1. ordered Hf0.25Zr0.25Ti0.5N (#47), -1.2% (100) biaxial strain: SevenNet-l3i5 (machine-learned potential) strain energy Es 4.876 meV atom⁻¹, average in-plane stress (tensile positive) -6.025 GPa
2. WC (P63mc): DFT-r2SCAN average volume per atom 12.5 Å^3/atom; vs observed: WC (P-6m2): volume 10.38 Å³/atom (300 K, diffraction)
3. TiHfCN (#123): optB88-vdW average volume per atom 11.0 Å^3/atom
4. MoSSe (#187), under biaxial strain of +2% in the (0001) plane, other dimensions fixed: MACE-MPA-0+D3(BJ) (machine-learned potential) strain energy Es 12.85 meV atom⁻¹, average in-plane stress (tensile positive) 5.101 GPa
5. Ge2BiGaS5 (#156), 3 GPa: rev-vdW-DF2 average volume per atom 20.0 Å^3/atom
6. TlMnSnF7 (#63): PBE+U average volume per atom 15.6 Å^3/atom
7. SnSi3 (Fmm2): DFT-PBEsol average volume per atom 24.5 Å^3/atom
8. ordered InTe0.5Se0.5 (#8), uniaxially strained by -2.4% along [100]: MACE-MPA-0+D3(BJ) (machine-learned potential) average volume per atom 32.3 Å^3/atom
9. ordered In0.5Ga0.5As (#39), uniaxially strained by -0.5% along [001]: PBE0 calculated minimum direct energy gap 1.468 eV; vs observed: unstrained In0.5Ga0.5As (alloy, F-43m): band gap 0.75 eV
10. PbRuO3S (#38): SevenNet-l3i5 (machine-learned potential) heat of formation -0.63 eV atom⁻¹
11. CoGe2 (cobalt digermanide) (#64), uniaxially strained by +1% along [010]: DFT-PBEsol near-Fermi-level density of states (DOS, window half-width ≈ 0.4 eV) 0.413 states/eV per atom, strain energy Es 0.842 meV atom⁻¹, σ_uniaxial (tensile > 0) 2.057 GPa
12. TiMoAlC (#164): r²SCAN+rVV10 near-Fermi-level density of states (DOS, window half-width ≈ 0.2 eV) 0.292 states/eV per atom